We ran PBE+D3(BJ) on the (100) face of aluminum gallium nitride AlGa₂N₃ in Imm2, orthorhombic (9.5 Å thick film) and found that its calculated VBM–CBM gap is 1.94 eV. Experimentally, AlGa2N3 (alloy, P63mc) has a band gap of 4.09 eV (film, photoluminescence peak).
We ran HSE06@PBE on a two-dimensional crystal of indium gallium telluride InGa₅Te₆ in Cm, monoclinic (1L) and found that its ionization energy is 5.31 eV.
When the (110) face of Cs₂BrI in P4/mmm, tetragonal (15.5 Å thick film) is calculated with r²SCAN+D3(BJ), the ionization energy is 5.33 eV.
We ran GGA-PBEsol on a neutral Hᵢ center in cubic yttrium(III) oxide in Ia-3, cubic (40 atoms per supercell) and found that its calculated widest gap in the density of states around EF is 3.458 eV and its calculated E_gap (HOMO-LUMO) is 0.378 eV. Experimentally, undoped Y2O3 (cubic, Ia-3) has a band gap of 5.6 eV.